Simulation summary

According to r2SCAN+rVV10, tetragonal Ca2PtPd (P4/mmm, #123) has a density of states N(E) averaged over approximately EF ± 0.4 eV of 0.282 states/eV per atom. At the DFT (r2SCAN) level, Cu incorporated on the Fe sublattice in trigonal Ba3Fe2InO9 (P-3m1, #164) (substitution level 1/4) shows an a-axis length of 5.671 Å, a unit-cell edge length c of 6.979 Å, a mean dopant-site bond length (CN = 6) of 2.038 Å and a relative change in mean atomic volume of 0.491 %. According to vdW-DF2, a slab model of the (010) surface of FeCo5 (thickness ≈ 10 Å, Pt substituted for the outermost Co) has a magnetic moment per atom of 1.34 μB per atom. At the DFT (PBEsol) level, cubic TiFeCuAl(110) (F-43m, #216) (16.6 Å thick layer) shows a work function of 4.41 eV. At the hybrid DFT (HSE06) level, monoclinic InGaAsSb(010) (Cm, #8) (10.8 Å thick layer) shows a calculated direct gap Eg,dir of 1.270 eV. At the hybrid DFT (HSE06) level, Zn substituting for In (site 2 of 5) in In5Al2P7 (P1) (1 in 10) shows a calculated largest gap near EF of 1.974 eV and a calculated occupied-unoccupied gap of 0.000 eV. At the DFT-LDA level, the neutral Mg vacancy in tetragonal LiMgBN2 (I-4m2, #119) (45-atom supercell, referenced to the pure elements) (remark: doubtful: it includes the strain energy of another functional's geometry) shows a formation enthalpy of 6.98 eV. At the DFT (r2SCAN) level, orthorhombic ZrTa3Ga2 (Fmm2, #42) shows a density of states N(E) averaged over approximately EF ± 0.4 eV of 0.458 states/eV per atom. According to DFT (PBEsol), InP (P42/mnm) has a volume per atom of 26.8 A^3/atom. Measurements on InP (F-43m) find a volume of 25.03 Å³/atom (diffraction). At the SOGGA11 level, the neutral Pd vacancy in orthorhombic Ca2PdCuAl4 (Amm2, #38) (cell size N_atoms = 32) shows a density of states N(E) averaged over approximately EF ± 0.4 eV of 0.396 states/eV per atom. At the hybrid DFT (HSE06) level, tetragonal SnGeO4(110) (I4_1md, #109) (9.2 Å thick layer) shows an ionization energy of 9.30 eV. According to DFT (PBEsol), rhombohedral Ca2Pd6Si(0001) (R-3m, #166) (20.2 Å thick layer) has a work function of 4.56 eV. At the DFT (PBEsol) level, tetragonal Y4ScCu5(110) (P4/mmm, #123) (4.8 Å thick layer) shows a work function of 3.23 eV. According to DFT (PBEsol), triclinic GaBAl6N4As4 (P1, #1) has a heat of formation of -0.55 eV per atom. According to PBE0-1/3, N incorporated on the P sublattice (site 1 of 4) in orthorhombic Ga5AlP6 (Pmm2, #25) (substitution level 1/12) has a calculated largest gap near EF of 2.637 eV and a calculated occupied-unoccupied gap of 2.637 eV. At the DFT (PBEsol) level, hexagonal SrPt2Si (P6_222, #180) shows a volume per atom of 19.9 A^3/atom.